DFT-r2SCAN gives BaHf5Sn3 [P-6m2, no. 187] a cell volume per atom of 26.5 Å³ per atom.

DFT-r2SCAN gives LuCoC [P4/nmm, no. 129] a cell volume per atom of 13.8 Å³ per atom.

DFT-r2SCAN predicts that MgCdSi [Pnma, no. 62] has a cell volume per atom of 19.9 Å³ per atom.

DFT-r2SCAN gives GaSi5 [P-3m1] a cell volume per atom of 20.1 Å³ per atom.

r2SCAN+rVV10 gives MgGe2Se5 [P2221, no. 17] a cell volume per atom of 26.9 Å³ per atom.

r2SCAN+rVV10 predicts that HfTi2O6 [Pbcn, no. 60] has a cell volume per atom of 10.4 Å³ per atom.

DFT-r2SCAN predicts that BaMo2O6 [P-1, no. 2] has a cell volume per atom of 14.8 Å³ per atom.

r2SCAN+rVV10 gives KAg5Te3 [P42/mnm, no. 136] a cell volume per atom of 25.5 Å³ per atom.

SCAN predicts that SiI2F2 [Fmm2, no. 42] has a cell volume per atom of 31.9 Å³ per atom.

r2SCAN+rVV10 predicts that SnVO3F [C2/m, no. 12] has a cell volume per atom of 10.7 Å³ per atom.

DFT-r2SCAN gives CoSn2Si2 [Pmmn, no. 59] a cell volume per atom of 18.3 Å³ per atom.

DFT-r2SCAN gives Ti2Fe3Ga [P63/mmc, no. 194] a cell volume per atom of 13.5 Å³ per atom.

DFT-r2SCAN predicts that SrO2 [P1] has a cell volume per atom of 15.3 Å³ per atom. In experiments on SrO2 (I4/mmm), the volume is 13.76 Å³/atom (diffraction).

DFT-r2SCAN predicts that Mn6SiB2 [P-6, no. 174] has a cell volume per atom of 10.4 Å³ per atom.

HSEsol gives AgZn2InSe4 [P-3m1, no. 164] a cell volume per atom of 23.2 Å³ per atom.

r2SCAN+rVV10 gives C5H4O3N2S2 [P-1] a cell volume per atom of 10.7 Å³ per atom. When it is measured, the volume is 11.38 Å³/atom (293 K, diffraction).

DFT-r2SCAN gives MgTa2N4 [P41212, no. 92] a cell volume per atom of 12.2 Å³ per atom.

r2SCAN+rVV10 gives SrCoMoN3 [Cc] a cell volume per atom of 14.7 Å³ per atom.

DFT-r2SCAN predicts that Sr2Ag2O3 [C2/m, no. 12] has a cell volume per atom of 17.5 Å³ per atom.

r2SCAN+U+rVV10 gives CuFeGaRhO5 [Cmc21, no. 36] a cell volume per atom of 10.0 Å³ per atom.

DFT-r2SCAN gives Ta2Si [I4/mcm, no. 140] a cell volume per atom of 16.0 Å³ per atom.

DFT-r2SCAN predicts that Ca2Ni2O5 [Pbam, no. 55] has a cell volume per atom of 11.0 Å³ per atom.

DFT-r2SCAN gives TaZn [P63/mmc] a cell volume per atom of 15.5 Å³ per atom.

DFT-r2SCAN gives CaReO3 [R-3c, no. 167] a cell volume per atom of 11.8 Å³ per atom.